Simulation summary

With PBEsol, we obtain for ZnGeN$_{2}$ (zinc germanium dinitride) in P3m1, no. 156 a volume of 11.5 Å³/atom. Experiment gives ZnGeN2 (Pna21) a volume of 11.40 Å³/atom (diffraction).

With PET-OMat-S (machine-learned potential), we obtain for ordered YSc$_{1.5}$Al$_{0.5}$N$_{3}$ in Cm, no. 8 a volume of 12.3 Å³/atom.

With PBEsol, we obtain for Y2Re4SiGeC2 in Amm2 a volume of 15.6 Å³/atom.

Calculations on iron orthovanadate-II with r2SCAN (remark: not the ground state) yield a volume of 11.9 Å³/atom. In experiments on it, the volume is 11.86 Å³/atom (diffraction).